Computed values

Within r2SCAN, B in +1.5% strained Si(001) in the presence of As (Δμ = −0.12 eV) is found to have a surface energy γ of 0.583 J/m^2, a clearing potential Δμ_clear of -0.937 eV, an average of the surface stress of 1.98 N/m, an absolute chemical potential offset from the nearest phase boundary of 0.81 eV and a segregation energy (E_segr) of 0.217 eV.

A (112)-oriented surface of LaCoGa2Ge in I4mm, #107 was studied in RPBE, where its E_ads(dissociated CH4, adjacent fragments, RPBE) equals 0.16 eV.

Within HSE06 with charged-cell correction, 4H-SiC with aluminum doping of 10^19.5 cm⁻³ for a growth temperature of 1800 °C and an anion share of 0.7 is found to have an acceptor ionization energy of 0.213 eV.

BCT-ZnO was studied in r2SCAN, where its magnetization M equals 0.00 μB per atom. Experimentally, ZnO (P63mc) has a saturation moment per atom of 0.0045 μB (298 K, defect-induced, 480 nm sputtered oxygen-tuned film; thicker films diamagnetic, SQUID magnetometry).

CaRhGe in P4/nmm, #129 was studied in r2SCAN, where its E_f equals -0.82 eV atom⁻¹.

rhombohedral LaAlO3 in R-3c was studied in r2SCAN, where its V/N equals 10.9 A^3/atom. As measured, LaAlO3 (R-3c) has a volume of 10.85 Å³/atom (diffraction).

Within r2SCAN+rVV10, B6P in R-3m, #166 is found to have a ρ of 2.61 g cm⁻³, a signed distance to the hull of all other phases (positive above) of -184 meV atom⁻¹ and a cohesion energy of 6.23 eV atom⁻¹. As measured, it has a density of 2.597 g/cm³ (boron carbide type, 300 K, X-ray).

Within r2SCAN, wurtzite GaN in P63mc is found to have an E_f of -0.65 eV atom⁻¹. When it is measured, the formation enthalpy is -130 kJ/mol (a quantity whose measured values have been debated).

Within the study of a defect (r2SCAN+rVV10, against HSE06's band edges), H(i) in Cs2TeF6 in P31c, #159 is found to have an E_form (mid-gap Fermi level, growth conditions favoring the defect) of 0.75 eV.

ScOCl in R-3m was studied in DD-r2SCANH, where its calculated band gap equals 6.40 eV.

Within r2SCAN+rVV10, BSe in R-3m, #166 is found to have a calculated band gap of 2.04 eV.

Within r2SCAN, α-UO3 in P-3m1, #164 is found to have a ρ of 9.29 g cm⁻³ and a cohesion energy of 6.67 eV atom⁻¹. In the lab, it shows a density of 7.3 g/cm³ (α, hexagonal).